Compound  Symmetry  Case  Functional  Remark  Maximum zone-center phonon frequency (no LO-TO splitting) [cm^-1]  observed
FeSi-type ruthenium monosilicide  #198  -  PET-OMat-S (machine-learned potential)  without LO-TO splitting  430  -
TaHfN  P31m  -  PET-OMAD-S (machine-learned potential)  without LO-TO splitting  569  -
tetragonal ordered LaGa0.5In0.5O3  #123  -  LDA  without LO-TO splitting  843  -
trigonal ZnGePAs  #156  -  MACE-MPA-0 (machine-learned potential)  without LO-TO splitting  352  -
AgCrSSe  R3m  -  MACE-MPA-0 (machine-learned potential)  without LO-TO splitting  326  -
tetragonal Bi2O2Se (bismuth oxyselenide)  #139  -2.4% uniaxial strain along [001]  PBEsol  without LO-TO splitting  432  -
cubic Li2AgSn  #216  -  PBE  without LO-TO splitting  322  -
rhombohedral ordered Cd0.5Zn0.5GeO3  #146  -  MACE-MPA-0 (machine-learned potential)  without LO-TO splitting  648  -
CuAu-ordered Ga2SbAs  P-4m2  -0.8% biaxial strain in the (110) plane  MACE-MPA-0 (machine-learned potential)  without LO-TO splitting  228  -
FeSe (iron monoselenide)  -  free-standing 2D crystal, -1% biaxial strain in its plane  PBEsol  doubtful; without LO-TO splitting  355  -
CuPt-ordered Al0.5Ga0.5As  -  -  PET-OMat-S (machine-learned potential)  without LO-TO splitting  348  -
zinc-blende tin monocarbide  -  -  LDA  without LO-TO splitting  566  -
CdF2 (cadmium difluoride)  -  free-standing 2D crystal, +0.8% uniaxial strain along a shortest lattice vector  RPBE  without LO-TO splitting  315  -
Sr2ZrTiO6  I4/m  -1% uniaxial strain along [001]  PBEsol  without LO-TO splitting  818  -
TaP  I41md  -  r2SCAN  without LO-TO splitting  411  highest zone-centre phonon = 411 cm⁻¹ (single crystal, Raman at room temperature)
rutile titanium(IV) oxide  #136  +2.25% biaxial strain in the (001) plane  r2SCAN  without LO-TO splitting  771  unstrained TiO2 (rutile, P42/mnm): highest zone-centre phonon = 826 cm⁻¹ (Raman)